Computed values

Ti$_3$AuH$_3$ in Pm$\bar{3}$n by r²SCAN+SOC -> density of states within about 0.4 eV of the Fermi level 0.466 states/eV per atom
La$_3$Au$_3$AlGa$_5$ in Cm by PBEsol -> volume 21.5 Å³/atom
HgZn$_3$S$_4$ in P$\bar{4}$3m, substitutional Ag impurity at the Hg site (AgHg), 1 in 4 by HSE06 -> calculated widest gap near the Fermi level 2.305 eV, calculated gap between filled and empty levels 0.000 eV
ZnIn$_4$P$_4$S in R3m by PBEsol+U -> mean electron mass 0.06 m_e
HfNb$_2$P in Cmcm, (010) face, 4.9 Å film by TM (remark: doubtful: it includes the strain energy of another functional's geometry) -> surface energy 2.61 J/m2
Ir$_4$Cu in I4/m, substitutional Ag impurity at the Ir site (AgIr), 25% Ag by HSE06 -> density of states within about 0.4 eV of the Fermi level 0.679 states/eV per atom
Ga$_2$PSb in P3m1, (11$\bar{2}$0) face, 10.2 Å film by r2SCAN -> surface energy 0.43 J/m2
Hf4S in P2/c by PBEsol -> calculated band gap 0.00 eV
Ta3Mo2Fe in P4/mmm, (101) surface, 9.0 Å film by HSE06 -> net moment 0.32 μB/atom
Sc$_2$RhZn in Fm$\bar{3}$m, neutral Sc on the Zn site (ScZn), 32-atom cell by HSE06 -> density of states within about 0.4 eV of the Fermi level 0.499 states/eV per atom
rhombohedral SmC₃O₆H₃ in R3m, neutral native O interstitial (Oᵢ), supercell of 26 atoms by PBEsol -> largest shift of a host atom 0.828 Å
nickel tungstate in P2$_1$/c, (001) face, 7.5 Å film by HSEsol (remark: doubtful: the cell's symmetry or starting geometry may have kept it from a lower structure) -> calculated band gap 3.12 eV; vs observed: NiWO4 (P2/c): optical gap = 3.0 eV (from a Tauc plot that assumes an indirect gap, at room temperature, by optical absorption, on a platelet of compacted powder)
Fe3Co2NiGe3 in Amm2 by HSE06 -> calculated band gap 0.00 eV
NbW$_2$Mo$_3$ in Cmmm, (010) face, 9.5 Å film by HSE12s+SOC -> density of states within about 0.2 eV of the Fermi level 0.887 states/eV per atom
Cu$_4$Ge in I4/m by PBEsol -> calculated band gap 0.00 eV
Nb$_2$Pd in P4/nmm, substitutional vanadium impurity at the Nb site (next to 13 Nb and 1 Pd), 1 in 16 by PBEsol -> substitution energy 0.25 eV